DFT results

compound & space group & system & method & mean atomic volume [Å^3/atom] & experiment \\
\hline
ScAuAl & P63mc, No. 186 & - & r²SCAN & 18.4 & - \\
B1 tantalum monocarbide & - & - & SCAN & 11.0 & volume = 11.04 Å³/atom (diffraction) \\
Pb3CdSe4 & R-3m, No. 166 & - & PBEsol & 26.8 & - \\
Zr3NbC4 & Pm-3m & - & PET-OMAD-S (machine-learned potential) & 12.2 & - \\
zinc-blende beryllium sulphide & F-43m, No. 216 & 3 GPa & PBE+D4 & 13.7 & - \\
MgGeO2 & R-3m & - & PBEsol & 11.3 & - \\
GaBAs2 & R3m, No. 160 & - & PBE & 18.7 & - \\
AlB2-type ZrB2 & P6/mmm & - & PET-MAD-S 1.6 (machine-learned potential) & 10.3 & volume = 10.18 Å³/atom (diffraction) \\
TaVC2 & P-6m2 & - & r²SCAN & 10.4 & - \\
TaSiC2 & R-3m, No. 166 & - & PET-MAD-S 1.6 (machine-learned potential) & 9.8 & - \\
VGeSi & P4/nmm, No. 129 & - & r²SCAN & 13.5 & - \\
Nb & Im-3m & at 6 GPa & r²SCAN & 17.5 & Nb (Im-3m) at ambient pressure: volume = 18.56 Å³/atom (diffraction) \\